Computed values

HSE gives ordered MgS0.8Te0.2 (I-4m2) (remark: without LO-TO splitting) a top optical phonon of 390 cm-1.

GGA-PBEsol gives PtNi2Si3 (P4/mmm) (remark: without LO-TO splitting) a top optical phonon of 343 cm-1.

GGA-PBEsol gives Sn4CdS3Se2 (I4mm) (on the lattice of Pb4CdS3Se2) (remark: without LO-TO splitting) a top optical phonon of 216 cm-1.

PET-OMAD-S (machine-learned potential) gives Ga2Al2BAs5 (R3m) (remark: without LO-TO splitting) a top optical phonon of 620 cm-1.

PET-OMat-S (machine-learned potential) gives HfTiPd2W2 (Imm2) (+1.5% uniaxial strain along [010]) (remark: without LO-TO splitting) a top optical phonon of 275 cm-1.

r2SCAN+D3(BJ) predicts that MoSbBi (I4/mmm) (at 1 GPa) (remark: without LO-TO splitting) has a top optical phonon of 254 cm-1.

GGA-PBEsol predicts that Al7As5Sb2 (R3m) (at 3 GPa) (remark: without LO-TO splitting) has a top optical phonon of 394 cm-1.

HSE predicts that MgInAlO4 (Imma) (remark: without LO-TO splitting) has a top optical phonon of 678 cm-1.

r²SCAN gives ordered Mg0.5Cd0.5S (R3m) (remark: without LO-TO splitting) a top optical phonon of 337 cm-1.

GGA-PBEsol gives InGaAlN3 (P3m1) (at 5 GPa) (remark: without LO-TO splitting) a top optical phonon of 767 cm-1.

r²SCAN predicts that Y2Rh (Fm-3m) (remark: doubtful: this method may have relaxed the cell to another structure than the given one; without LO-TO splitting) has a top optical phonon of 188 cm-1.

PET-OMat-S (machine-learned potential) gives CaSnN2 (I-42d) (remark: doubtful: it relaxed to a cell whose proportions differ from the given one's by over 8%; without LO-TO splitting) a top optical phonon of 615 cm-1.

GGA-PBEsol gives Al3N2P (Imm2) (-1.6% biaxial strain in the (001) plane) (remark: without LO-TO splitting) a top optical phonon of 660 cm-1.

GGA-PBEsol gives Li2YBiTe4 (P2/m) (remark: without LO-TO splitting) a top optical phonon of 218 cm-1.

PET-OMAD-S (machine-learned potential) predicts that ordered Cs1.5Rb0.5Te (P-4m2) (remark: without LO-TO splitting) has a top optical phonon of 81 cm-1.

SevenNet-0 (machine-learned potential) gives GaAl4Sb3As2 (R3m) (remark: without LO-TO splitting) a top optical phonon of 319 cm-1.

PET-OMat-S (machine-learned potential) gives LuCoZn (Imma) (remark: without LO-TO splitting) a top optical phonon of 268 cm-1.

HSE predicts that HfTaF6 (Fm-3m) (remark: doubtful: a missing or small moment may come from starting with too little spin, or none; without LO-TO splitting) has a top optical phonon of 858 cm-1.

r2SCAN+rVV10 gives Ge2Se (Cmcm) (at 2 GPa) (remark: without LO-TO splitting) a top optical phonon of 315 cm-1.

DFT-LDA predicts that CaF2-type NiSi2 (+4.5% shear strain between [110] and [001]) (remark: without LO-TO splitting) has a top optical phonon of 352 cm-1.

GGA-PBEsol predicts that Al6N5P (P31m) (+1.2% biaxial strain in the (0001) plane) (remark: without LO-TO splitting) has a top optical phonon of 700 cm-1.

r²SCAN gives K2HgSiS2Se2 (C2) (remark: without LO-TO splitting) a top optical phonon of 518 cm-1.

GGA-PBEsol gives scheelite-type ScVO4 (I4_1/a) (-0.75% biaxial strain in the (001) plane) (remark: without LO-TO splitting) a top optical phonon of 830 cm-1. Measurements on unstrained ScVO4 (I41/a) find a highest zone-centre phonon of 826.1 cm⁻¹ (powder, Raman).

GGA-PBEsol gives InPtAl5 (P4/mmm) (remark: without LO-TO splitting) a top optical phonon of 303 cm-1.

GGA-PBEsol predicts that Li3MoO3F3 (R3) (at 6 GPa) (remark: without LO-TO splitting) has a top optical phonon of 938 cm-1.

PET-OMAD-S (machine-learned potential) predicts that AlP (P4_2/mnm) (remark: without LO-TO splitting) has a top optical phonon of 460 cm-1.

GGA-PBEsol gives W2PtPd3 (Pmm2) (remark: without LO-TO splitting) a top optical phonon of 224 cm-1.

MACE-MPA-0 (machine-learned potential) gives Ta2MoW3 (Cmmm) (remark: without LO-TO splitting) a top optical phonon of 215 cm-1.

PET-OMat-S (machine-learned potential) predicts that NaCl-type CdSe (-1% biaxial strain in the (001) plane) (remark: without LO-TO splitting) has a top optical phonon of 95 cm-1. Experimentally, unstrained CdSe (wurtzite, P63mc) has a zone-centre TO phonon of 166 cm⁻¹ (single crystal, A1).

GGA-PBEsol gives VSe (P6_3/mmc) (-0.8% biaxial strain in the (0001) plane) (remark: not the ground state; without LO-TO splitting) a top optical phonon of 256 cm-1.

GGA-PBEsol gives LiYAuAl (F-43m) (remark: without LO-TO splitting) a top optical phonon of 341 cm-1.

r²SCAN predicts that MoCu2Ni (P4/mmm) (on the lattice of MoRu2Ni) (remark: without LO-TO splitting) has a top optical phonon of 234 cm-1.